{"compound": "ScYTa2O8", "space_group": "C2, #5", "method": "SevenNet-l3i5 (machine-learned potential)", "Voigt–Reuss–Hill shear modulus [GPa]": 59.12, "Young's modulus (Voigt–Reuss–Hill average) [GPa]": 156.8, "VRH Poisson's ratio": 0.326, "polycrystalline longitudinal sound velocity [km/s]": 5.639, "S-wave velocity of the polycrystalline material [km/s]": 2.866, "θD from the mean sound velocity [K]": 417.8}
{"compound": "Ni20B6Sn3", "space_group": "Fm-3m, #225", "method": "DFT (r2SCAN)", "remark": "doubtful", "magnetic moment [Bohr magnetons per atom]": 0.03}
{"compound": "SnGe2O6", "space_group": "C2/c, #15", "system": "ε_biax = +1% in the (001) plane", "method": "rigid-ion Morse (force field)", "lowest zone-center optical phonon frequency (negative if imaginary) [cm^-1]": 107.8}
{"compound": "SnGeS2", "space_group": "R-3m, #166", "method": "DFT-LDA", "cell volume per atom [Å³ per atom]": 21.1}
{"compound": "ScGa2Al2N5", "space_group": "C2/m", "method": "DFT (PBE)", "conduction-band effective mass [m₀]": 0.68}
{"compound": "PbCdSSe", "space_group": "P63mc, #186", "method": "DFT (PBE)", "remark": "without LO-TO splitting", "maximum zone-center phonon frequency (no LO-TO splitting) [cm^-1]": 209}
{"compound": "WTi3N4", "space_group": "P-3m1, #164", "method": "PET-OMAD-S (machine-learned potential)", "C44 [GPa]": 156.2}
{"compound": "Hf4AuAgAl6", "space_group": "C2/m, #12", "system": "(001)-plane biaxial strain: +2%, cell clamped out of plane", "method": "DFT (PBEsol)", "remark": "doubtful", "energy relative to the unstrained structure [meV/atom]": 13.22}
{"compound": "In3GaAl2N6", "space_group": "Cm, #8", "system": "ε_biax = +2.4% in the (001) plane", "method": "rev-vdW-DF2", "conduction-band effective mass [m₀]": 0.12}
{"compound": "ZrPdSi2", "space_group": "Pmc21, #26", "method": "DFT (r2SCAN)", "calculated bandgap [eV]": 0.00}
{"compound": "Cd2MgF6", "space_group": "P-3m1, #164", "method": "GW (G₀W₀@PBEsol)", "calculated Eg^dir [eV]": 6.791}
{"compound": "monoclinic AlGaO3", "method": "SevenNet-l3i5 (machine-learned potential)", "E_f [eV per atom]": -2.41}
{"compound": "Ta3CP2", "space_group": "R32, #155", "method": "PET-OMat-S (machine-learned potential)", "Voigt–Reuss–Hill shear modulus [GPa]": 106.4, "Young's modulus (Voigt–Reuss–Hill average) [GPa]": 275.1, "C11 [GPa]": 326.2, "C12 [GPa]": 144.5, "C13 [GPa]": 165.6, "C33 [GPa]": 404.9}
{"compound": "RhH3", "space_group": "R-3c, #167", "method": "DFT (PBE)", "cell volume per atom [Å³ per atom]": 6.8}
{"compound": "fcc In", "method": "revPBE", "remark": "doubtful", "⟨vF⟩ [10⁵ m/s]": 13.38}
{"compound": "Ga2AlP3", "space_group": "P63mc", "method": "PBE+D3(BJ)", "cell volume per atom [Å³ per atom]": 20.3}
{"compound": "ZrPdTe2S2", "space_group": "P2/m, #10", "system": "using the PtPdTe2S2 cell parameters", "method": "rev-vdW-DF2", "density of states N(E) averaged over approximately EF ± 0.2 eV [states/eV per atom]": 0.285}
{"compound": "L12 VIr3", "method": "DFT (PBEsol)", "cell volume per atom [Å³ per atom]": 13.7, "expt.": "volume = 13.83 Å³/atom (diffraction)"}
{"compound": "HfTiO4", "space_group": "I-4m2", "system": "-1% biaxial strain in the (100) plane", "method": "DFT (PBE)", "c [angstrom]": 10.06, "density ρ [g/cc]": 6.255, "avg. NN distance rNN [angstrom]": 1.987, "minimum distance from Hf to its nearest neighbors [angstrom]": 2.020, "distance from hafnium to the furthest atom in its first coordination sphere [angstrom]": 2.174, "lattice strain Δd/d0 of the (100) planes [%]": 0.786, "expt.": "unstrained HfTiO4 (Pbcn): density = 7.21 g/cm³"}
{"compound": "WSSe", "space_group": "P-6m2, #187", "system": "ε_biax = -2.4% in the (0001) plane", "method": "r2SCAN+rVV10", "calculated bandgap [eV]": 0.70, "expt.": "WSSe (P3m1): optical gap = 1.9 eV (film, 1 layer, 0 K, photoluminescence)"}
{"compound": "TiNbO4", "space_group": "Cmmm, #65", "method": "r2SCAN+rVV10", "density of states N(E) averaged over approximately EF ± 0.2 eV [states/eV per atom]": 0.583}
{"compound": "PbLiOF", "space_group": "P4/nmm", "method": "DFT (PBE)", "density ρ [g/cc]": 7.720, "avg. NN distance rNN [angstrom]": 2.272, "cell parameter a [angstrom]": 3.639, "c [angstrom]": 8.094, "average distance from the Li site to its 4 nearest neighbors [angstrom]": 2.061}
{"compound": "TiTaAl4", "space_group": "Imma, #74", "system": "ε_biax = +2.4% in the (100) plane", "method": "SevenNet-0 (machine-learned potential)", "energy relative to the unstrained structure [meV/atom]": 4.874, "average in-plane stress (tensile positive) [GPa]": 1.924}
{"compound": "RbLiIBr", "space_group": "R3m, #160", "method": "RPBE", "E_f [eV per atom]": -1.44}